First-principles data

## Cu4CdZnGe2O8 (space group P2)
r2SCAN results
ΔH_f: -1.2 eV atom⁻¹

## Mo2O4Zn (space group C2/c, #15)
r2SCAN+U results
ΔH_f: -1.8 eV atom⁻¹

## ZrSn2 (space group I4/mcm)
r2SCAN results
ρ: 6.77 g cm⁻³
cohesive energy E_c: 4.29 eV atom⁻¹
N(E_F): 0.371 per eV per atom

## MnO4Ti (space group P4/m, #83)
r2SCAN+U results
B_0: 131 GPa

## AlN4PZn2 (space group Pmn21, #31)
HSE06 results
ΔH_f: -0.7 eV atom⁻¹

## As2Ir2Tl (space group I4/mmm, #139)
r2SCAN results
theoretical E_g: 0.0 eV

## MgSn2Sb2 (space group Cmc21)
r2SCAN+rVV10 results
B_0: 36 GPa

## Te17V18 (space group P-6m2, #187)
r2SCAN+rVV10 results
average volume per atom: 23 Å3/atom

## Na2Ni3O7 (space group P-1, #2)
r2SCAN+U results
average volume per atom: 11 Å3/atom

## FeO4P (space group P-1, #2)
r2SCAN+U+rVV10 results
site magnetic moment (max.): 3.90 μ_B
magnetic polarization J: 0.00 T
energy by which FM order is favored over the best competing order: -22 meV per magnetic atom
measured: FeO4P (Pnma): ordered moment = 4.15 μB (for Fe, at 2 K, by neutron diffraction, on a powder)

## Hf3TaMn3Fe5 (space group P3m1)
r2SCAN results
B_0: 140 GPa

## I3OPa(40-1) slab (space group C2/m, #12)
r2SCAN+rVV10 results
γ_surf: 0.1 J/m^2

## MgZn3S4 (space group P-43m)
HSE06 results
theoretical E_g: 3.6 eV
measured: Zn0.75Mg0.25S (alloy, P63mc): band gap = 3.95 eV (film, 300 K, optical transmission)

## InAlCl4 (space group P212121), (100) surface
r2SCAN results
VBM depth below vacuum: 6.8 eV

## Fe2PdCu (space group P4mm), (001) surface
r2SCAN results
γ_surf: 1.9 J/m^2

## B2Fe5Zn (space group I4/mcm, #140)
r2SCAN results
average volume per atom: 10 Å3/atom

## MoSi2N4 (space group R3m)
r2SCAN+rVV10 results
average volume per atom: 10 Å3/atom

## CdAu2O4 (space group I41/a)
r2SCAN+rVV10 results
ΔH_f: -0.6 eV atom⁻¹

## Pr2TeF4 (space group R-3m)
r2SCAN+rVV10 results
remark: 4f moments left out
net magnetic moment μ: 0.0 μB per atom

## NiIn3 (space group P-3m1), (02-21) surface, no spin
RPBE results
γ_surf: 0.5 J/m^2

## AlCoPt2 (space group P4/mmm, #123)
r2SCAN results
site magnetic moment (max.): 2.05 μ_B
magnetic polarization J: 0.00 T
magnitude of the spin polarization at the Fermi level: 0.00 %
energy by which FM order is favored over the best competing order: -161 meV per magnetic atom

## PbSnGe2Te4 (space group R3m)
r2SCAN+rVV10 results
average volume per atom: 30 Å3/atom

## Cd2Ni (space group I4/mcm, #140)
PBEsol results
modulus of rigidity (G): 29 GPa
elastic modulus (E): 76 GPa

## BiRuS(221) slab (space group P213, #198)
r2SCAN results
γ_surf: 0.8 J/m^2

## Cl12Cr2In3KV2 (space group C2, #5)
HSE06 results
theoretical E_g: 2.6 eV

## Ru2VGe (space group Fm-3m), (110) surface
r2SCAN results
r2SCAN molecular adsorption energy of H2O: -0.81 eV

## Au3N2Ti4 (space group P63/mmc, #194)
r2SCAN results
average volume per atom: 14 Å3/atom

## LiCu3 (space group Pm-3m), (111) surface
r2SCAN results
γ_surf: 1.2 J/m^2

## La2AgAlB9 (space group I4/mmm)
r2SCAN results
average volume per atom: 12 Å3/atom

## CuKLaO6W (space group P21/m, #11)
HSE06 results
net magnetic moment μ: 0.0 μB per atom

## SSeZr4 (space group P4mm, #99)
r2SCAN results
B_0: 100 GPa

## O7Si2Y2 (space group C2, #5)
PBEsol results
B_0: 102 GPa
measured: O7Si2Y2 (γ, P21/c): bulk modulus = 112 GPa (ceramic)